Computed values

orthorhombic WRuCoPt in Pmmm, orthorhombic, in the unit cell of WRuCoNi by LDA → density of states within about 0.2 eV of the Fermi energy 0.805 states/eV per atom, mean carrier speed at the Fermi energy 3.258 10⁵ m/s, maximum local spin moment 0.000 μ_B
orthorhombic SnPb₃C₂Ge₂ in Pmm2, orthorhombic, (001) biaxial strain, ε∥ = +1.6%, ε⊥ = 0 by r2SCAN+SOC → density of states within about 0.2 eV of the Fermi energy 0.247 states/eV per atom, E_strained − E_unstrained 5.292 meV per atom, avg. in-plane stress (+ = tension) 2.097 GPa
Nb2Mo3 in R-3m, at 2 GPa by r²SCAN → density of states within about 0.2 eV of the Fermi energy 0.533 states/eV per atom
tetragonal ZrTiPd in I4mm, tetragonal by TASK → density of states within about 0.2 eV of the Fermi energy 0.754 states/eV per atom, mean carrier speed at the Fermi energy 3.605 10⁵ m/s
BaFeO3 in Pm-3m, -2.25% biaxial strain in the (001) plane, other dimensions held by LDA+U → density of states within about 0.2 eV of the Fermi energy 0.133 states/eV per atom, spin polarisation of the electronic states near the Fermi level 91.28 %, maximum local spin moment 3.573 μ_B, E_strained − E_unstrained 16.32 meV per atom, avg. in-plane stress (+ = tension) -10.04 GPa
orthorhombic Cd₃SnS₂Se₂ in Cmmm, orthorhombic by PBEsol → density of states within about 0.2 eV of the Fermi energy 0.147 states/eV per atom, GH 30.65 GPa, Young's modulus (Voigt–Reuss–Hill average) 80.38 GPa, polycrystalline Poisson's ratio ν (Hill average) 0.311, aggregate compressional wave velocity VP 4.175 km s⁻¹, polycrystalline shear wave velocity 2.186 km s⁻¹
tetragonal EuCo₂Ge₂ in I4/mmm, tetragonal by r²SCAN → density of states within about 0.2 eV of the Fermi energy 0.825 states/eV per atom, spin polarisation of the electronic states near the Fermi level 55.62 %, maximum local spin moment 6.774 μ_B
tetragonal CaLa₂InS in P4/mmm, tetragonal by WC → density of states within about 0.2 eV of the Fermi energy 0.570 states/eV per atom, GH 28.76 GPa, Young's modulus (Voigt–Reuss–Hill average) 72.76 GPa, single-crystal elastic constant C11 141.4 GPa, single-crystal elastic constant C12 9.76 GPa, single-crystal elastic constant C13 14.60 GPa
cubic ZrIrZnIn in F4̄3m, cubic by PBEsol → density of states within about 0.2 eV of the Fermi energy 0.217 states/eV per atom, mean carrier speed at the Fermi energy 2.716 10⁵ m/s, GH 29.91 GPa, Young's modulus (Voigt–Reuss–Hill average) 84.44 GPa, single-crystal elastic constant C11 165.7 GPa, single-crystal elastic constant C12 155.5 GPa
YRh3Al2 in P6/mmm, on the lattice of YCu3Al2 by HSE06 → density of states within about 0.2 eV of the Fermi energy 0.568 states/eV per atom
orthorhombic YCoAl₂ in Cmcm, orthorhombic, [100] axis strained uniaxially by +0.5% by HSE06 → density of states within about 0.2 eV of the Fermi energy 0.516 states/eV per atom, E_strained − E_unstrained 0.193 meV per atom, longitudinal stress in uniaxial tension (+) or compression (−) 0.619 GPa
cubic Nb₃AsN in Pm3̄m, cubic by HSE06 → density of states within about 0.2 eV of the Fermi energy 0.304 states/eV per atom
orthorhombic WMoCSi in Pmm2, orthorhombic by r2SCAN+SOC → density of states within about 0.2 eV of the Fermi energy 0.455 states/eV per atom, mean carrier speed at the Fermi energy 3.710 10⁵ m/s
ThSi2-type yttrium disilicide by SCAN+rVV10 → density of states within about 0.2 eV of the Fermi energy 0.363 states/eV per atom
LaPdCuZn in R3m, -3.6% biaxial strain in the (11-20) plane, other dimensions held by optB88-vdW → density of states within about 0.2 eV of the Fermi energy 0.535 states/eV per atom, mean carrier speed at the Fermi energy 5.251 10⁵ m/s, E_strained − E_unstrained 30.48 meV per atom, avg. in-plane stress (+ = tension) -7.297 GPa
Ti2SnS5Se in P3m1 by LDA → density of states within about 0.2 eV of the Fermi energy 0.142 states/eV per atom
hexagonal titanium monocarbide in P6̄m2, hexagonal by r²SCAN → density of states within about 0.2 eV of the Fermi energy 0.172 states/eV per atom
rhombohedral TiMoS₄ in R3m, rhombohedral by r2SCAN+D3(BJ) → density of states within about 0.2 eV of the Fermi energy 0.285 states/eV per atom
cubic ZrMoZn₄ in F4̄3m, cubic, ε_biax = +0.5% in the (111) plane by r²SCAN → density of states within about 0.2 eV of the Fermi energy 0.414 states/eV per atom, E_strained − E_unstrained 0.691 meV per atom, avg. in-plane stress (+ = tension) 1.433 GPa
rhombohedral W₂CoIr₃ in R3̄m, rhombohedral by LDA (VWN) (remark: not the ground state) → density of states within about 0.2 eV of the Fermi energy 1.357 states/eV per atom, spin polarisation of the electronic states near the Fermi level -7.46 %, maximum local spin moment 0.573 μ_B
trigonal Ag₂CuAl₃ in P3̄m1, trigonal by LDA → density of states within about 0.2 eV of the Fermi energy 0.357 states/eV per atom
orthorhombic HfTa₂Ge₂Si₄ in C222, orthorhombic by LDA → density of states within about 0.2 eV of the Fermi energy 0.218 states/eV per atom
orthorhombic ZrTaAu₈ in Cmmm, orthorhombic by HSE06 → density of states within about 0.2 eV of the Fermi energy 0.403 states/eV per atom
tetragonal LaAu₂Ge₂ in I4/mmm, tetragonal by PBEsol → density of states within about 0.2 eV of the Fermi energy 0.287 states/eV per atom
hexagonal LuIr in P6₃/mmc, hexagonal, ε = +2.4% along [0001], all other strain components zero by HSE12s → density of states within about 0.2 eV of the Fermi energy 0.405 states/eV per atom, mean carrier speed at the Fermi energy 4.270 10⁵ m/s, E_strained − E_unstrained 6.680 meV per atom, longitudinal stress in uniaxial tension (+) or compression (−) 4.196 GPa
tetragonal YAuInGa₄ in P4/mmm, tetragonal by r²SCAN → density of states within about 0.2 eV of the Fermi energy 0.387 states/eV per atom
rock-salt tantalum monocarbide, +1.5% [001]/[110] shear strain by PBEsol → density of states within about 0.2 eV of the Fermi energy 0.310 states/eV per atom, mean carrier speed at the Fermi energy 9.520 10⁵ m/s, unscreened plasma energy averaged over polarisation directions 8.314 eV, product of resistivity and electron mean free path, averaged over directions 6.919 10⁻¹⁶ Ω m², E_strained − E_unstrained 1.521 meV per atom, shear stress 2.968 GPa [experiment: unstrained TaC (Fm-3m): plasma energy 7.9 eV (fit to optical phase data)]
HfTiGe2 in P2/m by r2SCAN+SOC → density of states within about 0.2 eV of the Fermi energy 0.394 states/eV per atom, mean carrier speed at the Fermi energy 3.984 10⁵ m/s
NiAs-type palladium monotelluride, [11̄00] axis strained uniaxially by +2.4% by HSE06 → density of states within about 0.2 eV of the Fermi energy 0.378 states/eV per atom, E_strained − E_unstrained 1.073 meV per atom, longitudinal stress in uniaxial tension (+) or compression (−) 0.838 GPa
SrAu2Al in R-3m by LDA → density of states within about 0.2 eV of the Fermi energy 0.445 states/eV per atom, mean carrier speed at the Fermi energy 7.437 10⁵ m/s
rhombohedral Nb₃Mo₃Al₂ in R32, rhombohedral by SCAN → density of states within about 0.2 eV of the Fermi energy 0.926 states/eV per atom
orthorhombic RuCuO₃ in Pmmm, orthorhombic by r2SCAN+rVV10 → density of states within about 0.2 eV of the Fermi energy 0.525 states/eV per atom